Computed values

At the Boltzmann equation in r²SCAN level, trirutile-type magnesium bismuthate shows a wave-like tunneling fraction of the lattice thermal conductivity at 300 K calculated with r2SCAN of 1.83 %, a max-to-min anisotropy ratio of the phonon thermal conductivity at 300 K from r²SCAN BTE calculations of 1.04, a lattice thermal conductivity along the least conductive direction at 300 K (BTE, r2SCAN) of 13.26 W/(m·K), an average frequency-normalised phonon broadening at 300 K at the r2SCAN level of 1.2 % and an average lattice thermal conductivity at 300 K from the Boltzmann transport equation with r2SCAN of 13.44 W/(m·K).

According to Boltzmann equation in r²SCAN, Ag2In2SeS3 [C2] has a wave-like tunneling fraction of the lattice thermal conductivity at 300 K calculated with r2SCAN of 12.69 %, a max-to-min anisotropy ratio of the phonon thermal conductivity at 300 K from r²SCAN BTE calculations of 1.43, a lattice thermal conductivity along the least conductive direction at 300 K (BTE, r2SCAN) of 0.69 W/(m·K), an average frequency-normalised phonon broadening at 300 K at the r2SCAN level of 4.0 % and an average lattice thermal conductivity at 300 K from the Boltzmann transport equation with r2SCAN of 0.81 W/(m·K).

At the Boltzmann equation in r²SCAN level, Al2Si2O7 [P21/c] shows a wave-like tunneling fraction of the lattice thermal conductivity at 300 K calculated with r2SCAN of 2.73 %, a max-to-min anisotropy ratio of the phonon thermal conductivity at 300 K from r²SCAN BTE calculations of 1.26, a lattice thermal conductivity along the least conductive direction at 300 K (BTE, r2SCAN) of 16.84 W/(m·K), an average frequency-normalised phonon broadening at 300 K at the r2SCAN level of 1.0 % and an average lattice thermal conductivity at 300 K from the Boltzmann transport equation with r2SCAN of 18.98 W/(m·K).

According to Boltzmann equation in r²SCAN, BaSm2O4 [Pnma] has a wave-like tunneling fraction of the lattice thermal conductivity at 300 K calculated with r2SCAN of 10.82 %, a max-to-min anisotropy ratio of the phonon thermal conductivity at 300 K from r²SCAN BTE calculations of 2.39, a lattice thermal conductivity along the least conductive direction at 300 K (BTE, r2SCAN) of 2.61 W/(m·K), an average frequency-normalised phonon broadening at 300 K at the r2SCAN level of 2.9 % and an average lattice thermal conductivity at 300 K from the Boltzmann transport equation with r2SCAN of 3.92 W/(m·K).

At the Boltzmann equation in r²SCAN level, octalithium silicate (Li8SiO6) [P63cm] shows a wave-like tunneling fraction of the lattice thermal conductivity at 300 K calculated with r2SCAN of 9.20 %, a max-to-min anisotropy ratio of the phonon thermal conductivity at 300 K from r²SCAN BTE calculations of 1.15, a lattice thermal conductivity along the least conductive direction at 300 K (BTE, r2SCAN) of 7.87 W/(m·K), an average frequency-normalised phonon broadening at 300 K at the r2SCAN level of 2.1 % and an average lattice thermal conductivity at 300 K from the Boltzmann transport equation with r2SCAN of 8.66 W/(m·K).

At the Boltzmann equation in r²SCAN level, CsMgScS3 [Cmcm] shows a wave-like tunneling fraction of the lattice thermal conductivity at 300 K calculated with r2SCAN of 6.68 %, a max-to-min anisotropy ratio of the phonon thermal conductivity at 300 K from r²SCAN BTE calculations of 3.52, a lattice thermal conductivity along the least conductive direction at 300 K (BTE, r2SCAN) of 0.92 W/(m·K), an average frequency-normalised phonon broadening at 300 K at the r2SCAN level of 2.6 % and an average lattice thermal conductivity at 300 K from the Boltzmann transport equation with r2SCAN of 2.24 W/(m·K).

According to Boltzmann equation in r²SCAN, Mg2OSe [Pmmn] has a wave-like tunneling fraction of the lattice thermal conductivity at 300 K calculated with r2SCAN of 4.49 %, a max-to-min anisotropy ratio of the phonon thermal conductivity at 300 K from r²SCAN BTE calculations of 1.98, a lattice thermal conductivity along the least conductive direction at 300 K (BTE, r2SCAN) of 5.61 W/(m·K), an average frequency-normalised phonon broadening at 300 K at the r2SCAN level of 2.0 % and an average lattice thermal conductivity at 300 K from the Boltzmann transport equation with r2SCAN of 7.73 W/(m·K).

According to Boltzmann equation in r²SCAN, magnesium orthotellurate (Mg3TeO6) [R-3] has a wave-like tunneling fraction of the lattice thermal conductivity at 300 K calculated with r2SCAN of 7.22 %, a max-to-min anisotropy ratio of the phonon thermal conductivity at 300 K from r²SCAN BTE calculations of 1.00, a lattice thermal conductivity along the least conductive direction at 300 K (BTE, r2SCAN) of 8.37 W/(m·K), an average frequency-normalised phonon broadening at 300 K at the r2SCAN level of 1.6 % and an average lattice thermal conductivity at 300 K from the Boltzmann transport equation with r2SCAN of 8.37 W/(m·K).

At the Boltzmann equation in r²SCAN level, EuGd2Te4 [P2/m] shows a wave-like tunneling fraction of the lattice thermal conductivity at 300 K calculated with r2SCAN of 2.76 % and an average frequency-normalised phonon broadening at 300 K at the r2SCAN level of 1.0 %.

According to Boltzmann equation in r²SCAN, NiAs-type BaO [P63/mmc] has a wave-like tunneling fraction of the lattice thermal conductivity at 300 K calculated with r2SCAN of 4.22 %, a max-to-min anisotropy ratio of the phonon thermal conductivity at 300 K from r²SCAN BTE calculations of 1.18, a lattice thermal conductivity along the least conductive direction at 300 K (BTE, r2SCAN) of 4.23 W/(m·K), an average frequency-normalised phonon broadening at 300 K at the r2SCAN level of 4.2 % and an average lattice thermal conductivity at 300 K from the Boltzmann transport equation with r2SCAN of 4.48 W/(m·K). Experiment gives BaO (Fm-3m) a thermal conductivity of 2.3 W/(m K) (300 K).